DFT results

crystal  symmetry  functional  cell volume per atom [Å^3/atom]  experiment
NbO2  Fddd  revPBE  12.2  NbO2 (I41/a): volume 11.59 Å³/atom (diffraction)
Ta$_{2}$HfC$_{3}$  I4/mmm  PBE  11.6  -
Ca6As2Cl3Br3  P-4m2  SevenNet-l3i5 (machine-learned potential)  28.9  -
ordered Sr$_{0.5}$Ba$_{0.5}$ZrO$_{3}$  P4/mmm  PBEsol  14.4  -
ZB GaAs  -  SCAN  22.8  volume 22.59 Å³/atom (diffraction)
Pt2NiAgAl4  Amm2  PBE  14.5  -
TiVSi$_{4}$  Amm2  PET-OMat-S (machine-learned potential)  13.7  -
In2CS  R3m  PBE  21.4  -
W2MoSi3Ge3  C2  LDA  13.8  -
hcp Mg  -  EAM (force field)  22.8  volume 23.24 Å³/atom (diffraction)
CrB-type YGe  -  SevenNet-l3i5 (machine-learned potential)  23.0  -
BaFe$_{2}$PAs  I4mm  SevenNet-l3i5 (machine-learned potential)  19.1  -